bismuth ruthenium oxide BiRuO₃ in #161, -1.5% biaxial strain in the (0001) plane by DFT (PBEsol) → density of electronic states g(E) within roughly 0.2 eV on either side of the Fermi level 0.633 states/eV per atom, ΔE vs. the undeformed cell 6.541 meV atom⁻¹, mean in-plane stress (negative in compression) -5.755 GPa
zinc scandium aluminum oxide Zn₂ScAl₃O₈ in #8 by DFT (LDA) (remark: doubtful: it includes the strain energy of another functional's geometry) → enthalpy of formation -2.80 eV/atom
Mn-Ni compound MnNi₃ in #221, -1.6% biaxial strain in the (110) plane by DFT (LDA) (remark: doubtful) → magnetic moment 0.94 μB/atom; vs experiment: unstrained MnNi3 (Cu3Au(L1_2) type, ordered, Pm-3m): saturation moment per atom 1.1 μB (extrapolated to 0 K, highest reported value)
Heusler MnPd2Ge in Fm-3m by DFT (PBEsol) → V/N 14.3 Å3/atom
lanthanum neodymium oxide LaNdO₃ in #156, +0.8% biaxial strain in the (0001) plane by DFT (LDA) → out-of-plane strain ε⊥ for the (0001) orientation -1.026 %
Ni-Au-In-Sn compound Ni₂Au₂In₃Sn₃ in #156 by rSCAN → density of electronic states g(E) within roughly 0.2 eV on either side of the Fermi level 0.305 states/eV per atom
rock-salt TiN, +0.75% biaxial strain in the (001) plane by DFT (PBEsol) → lowest Γ-point phonon frequency excluding acoustic modes (imaginary reported as negative) 510.6 cm⁻¹
LaLu5Al2O12 in Cm by DFT (r2SCAN) → mass per unit volume 8.117 g/cm^3, average nearest-neighbour interatomic distance 1.977 Å, unit-cell edge length a 11.08 Å, b 8.696 Å, c 5.348 Å, β (conventional cell) 90.47 deg
lithium zinc nitride LiZnN in #215 by DFT (PBE) → bulk modulus 100 GPa
SnGe3Si2N8 in Pm, +3.6% biaxial strain in the (001) plane, other dimensions held by HSE06@PBE → calculated direct band gap 3.193 eV
hafnium selenide HfSe₂, free-standing 2D crystal by DFT (PBEsol) → average nearest-neighbour interatomic distance 2.659 Å, thickness excluding van der Waals radii 3.146 Å, unit-cell edge length a 3.713 Å, average nearest-neighbor distance at the 3-coordinate Se site 2.659 Å
hafnium titanium vanadium oxide HfTiV₂O₈ in #35, -2.4% uniaxial strain along [100] by DFT (PBE) → calculated band-gap energy 0.00 eV
MgZnSn2O6 in R3, -1.5% biaxial strain in the (0001) plane by MACE-MPA-0 (machine-learned potential) → V/N 11.6 Å3/atom
PdPtSe2S2, sheet, +2.25% uniaxial strain along a shortest lattice vector by DFT (PBEsol) → ionisation energy 5.36 eV
AuCu3-type YIn₃ in #221 by DFT (PBEsol) → V/N 23.6 Å3/atom; vs experiment: volume 24.33 Å³/atom (diffraction)
CaMgSi in P4/nmm, on the lattice of BaMgSi by DFT (PBEsol) (remark: doubtful: the gap is so narrow that the bands may be crossed or inverted) → calculated band-gap energy 0.02 eV; vs experiment: unstrained CaMgSi (Pnma): band gap 0.26 eV (photoemission)
lithium gallium telluride LiGaTe₂ in #160, on the lattice of LiInTe2 by DFT (r2SCAN) → calculated band-gap energy 0.00 eV; vs experiment: unstrained LiGaTe2 (chalcopyrite, I-42d): band gap 2.31 eV
Zr₃Si₃N₈ in #5 by HSE06@PBE → calculated direct band gap 2.857 eV
HfTeF₂ in #123, +1% biaxial strain in the (001) plane by TPSS → V/N 24.1 Å3/atom
HfO2 in P42/nmc, +1.5% biaxial strain in the (001) plane by DFT (r2SCAN) → calculated direct band gap 4.614 eV; vs experiment: unstrained HfO2 (phase not stated): smallest direct gap 5.9 eV
Pb3HfTi2S9 in Cmmm by DFT (r2SCAN) → enthalpy of formation -1.04 eV/atom
zirconium titanium molybdenum silicide ZrTiMo₂Si₄ in #25, +2% uniaxial strain along [001] by DFT (LDA) → density of electronic states g(E) within roughly 0.2 eV on either side of the Fermi level 0.649 states/eV per atom
Ti-W-Co compound TiWCo₄ in #216, +1.5% biaxial strain in the (111) plane by MACE-MPA-0 (machine-learned potential) → ΔE vs. the undeformed cell 5.592 meV atom⁻¹, mean in-plane stress (negative in compression) 4.760 GPa
titanium niobium tantalum carbide TiNb₂TaC₄ in #10, +3.6% uniaxial strain along [010], other dimensions held by PET-MAD-S 1.6 (machine-learned potential) (remark: without LO-TO splitting) → top zone-centre optical mode 663 cm⁻¹
Gd-Zn-Tl compound GdZnTl in #194 by MACE-MPA-0 (machine-learned potential) (remark: without LO-TO splitting) → top zone-centre optical mode 164 cm⁻¹
Mn3Co4 in R-3m, -3% biaxial strain in the (0001) plane by DFT (LDA) → density of electronic states g(E) within roughly 0.2 eV on either side of the Fermi level 1.417 states/eV per atom, ΔE vs. the undeformed cell 44.87 meV atom⁻¹, mean in-plane stress (negative in compression) -26.41 GPa
InGaAsSb in #25 by DFT (PBE) → enthalpy of formation -0.19 eV/atom
magnesium nickel aluminum oxide MgNi₂Al₂O₇ in #15 by DFT (r2SCAN) → magnetic moment 0.00 μB/atom
Cd₂GeSiN₄ in #4 by DFT (PBEsol) → calculated band-gap energy 1.38 eV
scandium indium gallium nitride Sc₃InGa₂N₆ in #156 by DFT (PBEsol) → CBM effective mass 0.45 m0
wurtzite InN in #186, -1% uniaxial strain along [0001] by AM05 (remark: without LO-TO splitting) → top zone-centre optical mode 562 cm⁻¹; vs experiment: InN (F-43m): highest zone-centre phonon 457 cm⁻¹ (film, Raman scattering)
Cu-Co compound CuCo in #187 by DFT (PBE) → (ρλ)_ab 5.708 10⁻¹⁶ Ω m², c-axis resistivity–mean free path product 9.499 10⁻¹⁶ Ω m², Poisson's ratio (Hill) 0.328, isotropic aggregate VP 5.343 km s⁻¹, polycrystalline transverse sound velocity 2.701 km s⁻¹, Debye temperature ΘD from the average sound velocity 399.7 K